[HSE06+D3] triclinic C4H20B4Cl2N2O6 [#2]: calculated E_g^dir = 5.460 eV
[HSEsol] monoclinic SnAl2ZnN4 [#6]: calculated E_g^dir = 2.050 eV
[HSE06] tetragonal ordered Sc0.6Al0.4N [#119]: calculated E_g^dir = 3.297 eV
[r²SCAN0] alpha-ReCsO4 [#141], under 2 GPa pressure: calculated E_g^dir = 6.743 eV
[r²SCAN+D3(BJ)] triclinic C8H9NSe [#2]: calculated E_g^dir = 2.252 eV
[r²SCANh] monoclinic ZnCdMg2Te4 [#8]: calculated E_g^dir = 2.357 eV
[LDA] monoclinic Sn2MgI6 [#12]: calculated E_g^dir = 2.257 eV
[HSE06] monoclinic TlAgRb2F6 [#12], [100] axis strained uniaxially by -1%: calculated E_g^dir = 2.690 eV, strain energy = 0.245 meV per atom, uniaxial stress σ (positive in tension) = -0.301 GPa
[HSE06] Li2CdSiSe2Te2 [Fmm2]: calculated E_g^dir = 1.829 eV, harmonic mean of the directional hole effective masses = 0.673 m_e
[OFR2] monoclinic ZrTeS2 [#6], (001) in-plane biaxial strain of +3%, no out-of-plane cell relaxation: calculated E_g^dir = 0.546 eV
[PBE0-1/3] tetragonal Be4NaAs3 [#123]: calculated E_g^dir = 2.769 eV
[HSE06+D3] rhombohedral PtSnHfSe6 [#146], under 1 GPa pressure: calculated E_g^dir = 1.856 eV
[DD-RSH-CAM] monoclinic C5H4N2O2 [#11], [010] axis strained uniaxially by -1%: calculated E_g^dir = 6.601 eV
[HSE06+D3] monoclinic C4H4N8 [#14], under 0.5 GPa pressure: calculated E_g^dir = 3.626 eV
[r2SCAN] zinc-blende MgSe: calculated E_g^dir = 3.338 eV; vs expt.: band gap 4.05 eV (zinc blende, 300 K)
[B3PW91] tetragonal ordered Cd0.2Hg0.8Se [#82]: calculated E_g^dir = 0.324 eV
[HSE06] tetragonal GaCo2Nb2P [#122]: calculated E_g^dir = 0.980 eV
[TPSSh] KTlCdSiS4 [I222]: calculated E_g^dir = 3.636 eV
[RS-DDH] SeOH2 [Pca21], at 1.5 GPa: calculated E_g^dir = 3.878 eV
[r2SCAN] rhombohedral ordered Si0.2Ge0.8 [#166], ε_biax = -1% in the (11-20) plane: calculated E_g^dir = 0.503 eV; vs expt.: Si0.2Ge0.8 (hexagonal (lonsdaleite, 2H) random alloy, P63/mmc): band gap 0.57 eV (nanostructure, 4 K, photoluminescence)
[HSE06+D3(BJ)] orthorhombic Ga2O3 [#62], [100] axis strained uniaxially by +0.75%: calculated E_g^dir = 3.461 eV; vs expt.: unstrained Ga2O3 (β, C2/m): smallest direct gap 4.9 eV (ARPES)
[B3LYP] trigonal SnPb5S3Te3 [#156], [0001] axis strained uniaxially by -2.4%: calculated E_g^dir = 1.132 eV
[DD-r²SCANH] rhombohedral CdMgC2N4 [#166]: calculated E_g^dir = 5.551 eV
[PBEsol] CsNaZnS2 [C2/c], +3% uniaxial strain along [100], other dimensions held: calculated E_g^dir = 2.384 eV
[evGW@r²SCAN] rhombohedral Ag3KRb2Sb2 [#166], ε_biax = +1% in the (10-10) plane: calculated E_g^dir = 2.170 eV
[HSE06] orthorhombic ZrSeTe [#24], [010] axis strained uniaxially by +0.5%: calculated E_g^dir = 2.134 eV, median ħω of optical transitions = 4.676 eV, strain energy = 0.022 meV per atom, uniaxial stress σ (positive in tension) = 0.060 GPa
[r2SCAN] tetragonal AlAgGeO4 [#82], ε_biax = -1.2% in the (001) plane: calculated E_g^dir = 1.292 eV
[HSE06] tetragonal MoPbO4 [#141], constrained to the BaMoO4 lattice: calculated E_g^dir = 4.724 eV
[B3LYP] triclinic H3Se2 [#1]: calculated E_g^dir = 4.411 eV
[vdW-DF-C09] trigonal GeSc4Se7 [#164], +2.25% uniaxial deformation along [11-20], cell otherwise fixed: calculated E_g^dir = 1.375 eV
[LDA] orthorhombic Pb3Mg2Se3S2 [#44], [100] axis strained uniaxially by -0.75%: calculated E_g^dir = 0.886 eV
[HSE06] monoclinic Ge2C3 [#12]: calculated E_g^dir = 1.546 eV, median ħω of optical transitions = 6.458 eV